DFT results

Formula; Space group; System; Functional; Remark; Theoretical band gap [eV]; experimental value
molybdenum tungsten nitride (Mo2W3N5); P-6m2; -; DFT-LDA; -; 0.00; -
intermetallic AgAuSn; F-43m; -; WC; -; 0.00; -
La2Mn2O3S2; I4/mmm; -; r2SCAN+rVV10; not the ground state; 0.49; -
hafnium molybdenum nitride (HfMoN2); P312; -; TPSS; -; 0.00; -
BaAs2Te4; R-3m; -; r2SCAN+rVV10; -; 0.37; -
scandium rhodium silicide (ScRh2Si2); Fmmm; -; r²SCAN; -; 0.00; -
Al2SnSe; I-42d; +1% biaxial strain in the (110) plane; GGA-PBEsol; -; 0.74; -
intermetallic LaAgZn2; R3m; -; HSE; -; 0.00; -
Zn3AsCl2I; Pm; -; PBEsol+D3(BJ); -; 1.18; -
zirconium nickel phosphide (ZrNiP); P-6m2; -; HSE; -; 0.00; -
MgCd3SeSTe2; Pm; -; HSE; -; 1.61; -
ilmenite-type ZnSiO3; R-3; -; r²SCAN; -; 4.72; -
NaAsSe2; R-3m; -; r2SCANh; -; 1.42; NaAsSe2 (Pc): band gap 1.75 eV (powder, optical absorption edge)
GeTiO4; Cc; -2% biaxial strain in the (100) plane; evGW0@PBEsol; doubtful: the step to a band edge, which was taken from another method's bands, may not hold here; 7.25; -
molybdenum gallium carbide (Mo2GaC); P-6m2; -; HSE03; -; 0.00; Mo2GaC (P63/mmc): band gap 0 eV (a metal, no gap)
intermetallic FeAu3; I4/mmm; -; OFR2; -; 0.00; -
NiCN2; Cmcm; -; PBEsol+DMFT; -; 2.15; -
hafnium tin platinum sulfide (HfSn2PtS8); C2/m; +1.5% biaxial strain in the (100) plane; DD-r2SCANH+SOC; -; 1.73; -
AsAt3; R-3; at 1.5 GPa; B1WC; -; 2.18; -
tantalum indium sulfide (TaInS2); P-6m2; +2.4% uniaxial strain along [0001], other dimensions held; HSEsol; -; 0.00; -
γ-Ge3N4; Fd-3m; -2% uniaxial strain along [001]; GW (G0W0@HSE06); -; 3.43; -
intermetallic La2RuPd; Fm-3m; -; HSE12; -; 0.00; -
intermetallic LuIr; P6_3/mmc; +2.4% uniaxial strain along [0001], other dimensions held; HSE; -; 0.00; -
hafnium oxide (HfO2); P4_2/nmc; +1.5% uniaxial strain along [001]; GGA-PBEsol; -; 4.59; unstrained HfO2 (monoclinic, P21/c): band gap 5.7 eV